First-principles data

Q: What does HSE06@PBE give for HCdOBr in P63mc?
A: The theoretical direct band gap is 2.671 eV.

As measured, unstrained BaTiO3 (Pm-3m) has a band gap of 3.41 eV (thermal gap from high-temperature equilibrium conductivity (above 600 C), conductivity minimum vs PO2).
Q: What does PBEsol give for cubic BaTiO₃ in Pm3̄m, no. 221 (+3% uniaxial strain along [001])?
A: The theoretical direct band gap is 1.834 eV.

Task: estimate the PBE result for Al1 O4 Ta1 in P4̄m2, no. 115.
Answer: theoretical direct band gap 2.995 eV

Task: estimate the HSE06 result for a sheet of S3 Sb4 Se3 (-1% biaxial strain in its plane).
Answer: theoretical direct band gap 1.819 eV

Task: estimate the HSE06@PBE result for a sheet of Mo1 S1 Te1 (-1.5% biaxial strain in its plane).
Answer: theoretical direct band gap 2.213 eV

Q: What does HSE06@PBE give for O4 Si1 Sn1 in Pmma, no. 51 (at 4.5 GPa)?
A: The theoretical direct band gap is 4.487 eV.

Q: What does TASK give for Cu1 Li2 Na1 O2 in I4mm, no. 107 (-1.5% biaxial strain in the (001) plane)?
A: The theoretical direct band gap is 3.742 eV.

Q: What does HSE06@PBE give for O2 Sn1 Zn1 in P4mm, no. 99?
A: The theoretical direct band gap is 2.520 eV.

Q: What does PBE0@PBE give for Al4 S1 Se1 Te2 in P3m1, no. 156 (-1.6% biaxial strain in the (0001) plane)?
A: The theoretical direct band gap is 2.678 eV.

Q: What does PBE give for B4 Li1 Na7 O10 in P1, no. 1 (-2% biaxial strain in the (001) plane)?
A: The theoretical direct band gap is 3.816 eV.

Q: What does PBEsol give for SnGeSiN4 in I212121?
A: The theoretical direct band gap is 1.713 eV.

Task: estimate the B3LYP result for Ge2 S1 Se3 Sn2 in Pm, no. 6 (+0.75% shear strain between [001] and [100]).
Answer: theoretical direct band gap 2.038 eV

Q: What does r²SCAN give for Ruddlesden-Popper Ba₂SnO₄?
A: The theoretical direct band gap is 3.659 eV.

Experiment gives unstrained Si3N4 (cubic spinel, Fd-3m) a band gap of 4.8 eV (powder, soft X-ray absorption and emission spectroscopy).
Task: estimate the HSE06@PBE result for Si3N4 in Fd-3m (on the lattice of Ge3N4).
Answer: theoretical direct band gap 4.020 eV

Q: What does r²SCAN give for La2 Mg1 O6 Ti1 in P4/mmm, no. 123?
A: The theoretical direct band gap is 2.360 eV.

As measured, AgAlSe2 (I-42d) at ambient pressure has a band gap of 2.55 eV.
Q: What does r²SCAN give for chalcopyrite AgAlSe2 in I-42d (at 3 GPa)?
A: The theoretical direct band gap is 1.786 eV.

As measured, GaTe0.5Se0.5 (alloy, monoclinic, C2/m) has a band gap of 1.8 eV (nanostructure, photoluminescence).
Task: estimate the r2SCAN+D3(BJ) result for Ga2 Se1 Te1 in P3̄m1, no. 164 (+3.6% biaxial strain in the (0001) plane, other dimensions held) (remark: doubtful: the gap is so narrow that the bands may be crossed or inverted).
Answer: theoretical direct band gap 0.123 eV

Task: estimate the PBE0 result for In1 N2 Sc1 in P3m1, no. 156.
Answer: theoretical direct band gap 3.114 eV

Task: estimate the HSE06 result for Ca2SeTe in P-6m2 (on the lattice of Mn2SeTe).
Answer: theoretical direct band gap 1.770 eV

In experiments on SrTiO3 (Pm-3m) at ambient pressure, the smallest direct gap is 3.74 eV (photoelectrolysis quantum efficiency).
Task: estimate the PBEsol result for tausonite (SrTiO₃) (at 10 GPa).
Answer: theoretical direct band gap 2.214 eV

Q: What does HSE06@PBE give for Al1 Cl3 in C2/m, no. 12 (at 4 GPa)?
A: The theoretical direct band gap is 6.391 eV.

Q: What does PBE0@PBE give for Ag1 Al3 Li2 O6 in C2/m, no. 12?
A: The theoretical direct band gap is 5.289 eV.

Task: estimate the PBE result for Ge6 Si5 Sn1 in P4̄m2, no. 115.
Answer: theoretical direct band gap 0.324 eV

Q: What does PBE0 give for Ga1 In1 O6 Sc2 in P3̄m1, no. 164 (+1.6% biaxial strain in the (0001) plane)?
A: The theoretical direct band gap is 4.247 eV.

Q: What does HSE06@PBE give for Al1 As3 In2 in I4̄m2, no. 119 (-3% uniaxial strain along [110], other dimensions held)?
A: The theoretical direct band gap is 1.033 eV.

Q: What does PW91 give for AgP2 in P21/c?
A: The theoretical direct band gap is 0.723 eV.

Experimentally, Mg1 O2 Zn1 (alloy, P63mc) has a band gap of 4.5 eV (film).
Task: estimate the HSE06@PBE result for Mg1 O2 Zn1 in R3̄m, no. 166 (-4.5% biaxial strain in the (0001) plane, other dimensions held).
Answer: theoretical direct band gap 5.529 eV

Q: What does HSE06@PBE give for Al1 Ga1 Sb2 in R3m, no. 160?
A: The theoretical direct band gap is 0.626 eV.

Q: What does GW (G0W0@PBE) give for Ga2 S1 Se1 in P3m1, no. 156?
A: The theoretical direct band gap is 2.075 eV.

Q: What does HSE06 give for O3 Pb1 Ti1 in R3m, no. 160?
A: The theoretical direct band gap is 3.671 eV.

Q: What does LAK give for AlB7N4P4 in Pmm2?
A: The theoretical direct band gap is 0.621 eV.

Task: estimate the PBE+D3(BJ) result for InGa3SeS3 in P3m1 (-1% uniaxial strain along [0001]).
Answer: theoretical direct band gap 1.024 eV